Calculated properties

According to r2SCAN+D3(BJ), the (100) surface of RbMgSb (space group P4/nmm) (17.0 Å film) has a theoretical minimum direct energy gap of 1.379 eV.
At the HSE12s level, the (100) surface of Tl2PdHgCl6 (space group C2/m) (10.3 Å film) shows a theoretical minimum direct energy gap of 3.304 eV.
According to hybrid DFT (HSE06), the (010) surface of Ba2N2At (space group C2/c) (8.8 Å film) has a theoretical minimum direct energy gap of 1.072 eV.
According to WC, ordered PbSe0.5Te0.5 (space group No. 10) has a theoretical minimum direct energy gap of 0.417 eV. Experiment gives PbSe0.5Te0.5 (alloy, Fm-3m) a band gap of 0.3 eV (300 K, optical gap).
According to HSEsol, a film, in (010) orientation, of Al2Ga3NP4 (thickness ≈ 8 Å, indices referred to the ordered cell, As substituted for the outermost P) has a theoretical minimum direct energy gap of 2.229 eV.
At the r2SCAN+D3(BJ) level, a two-dimensional (2D) nanosheet of SnGeS2Se2 (space group No. 8) (4-layer) shows a theoretical minimum direct energy gap of 0.202 eV.
At the HSE06+D3 level, a two-dimensional (2D) nanosheet of SbSeCl (space group No. 166) (3-layer) shows a theoretical minimum direct energy gap of 1.530 eV and a hole conductivity effective mass (directional harmonic mean) of 5.170 m_0.
According to hybrid DFT (HSE06), CeCs2I6 (111) (space group No. 225) (20.3 Å thick film) has a theoretical minimum direct energy gap of 1.922 eV.
At the HISS level, AlGa2BAs4 (space group No. 8) shows a theoretical minimum direct energy gap of 1.655 eV and a hole conductivity effective mass (directional harmonic mean) of 0.197 m_0.
At the r2SCAN+rVV10 level, Ag2CaTeSe4 (110) (space group No. 74) (5.7 Å thick film) shows a theoretical minimum direct energy gap of 1.300 eV.
At the HISS level, PtHgCl6 (space group No. 12) shows a theoretical minimum direct energy gap of 3.220 eV and a hole conductivity effective mass (directional harmonic mean) of 1.776 m_0.
According to HISS, ordered Sn0.5Ge0.5O2 (001) (space group No. 47) (9.8 Å thick film) has a theoretical minimum direct energy gap of 3.645 eV.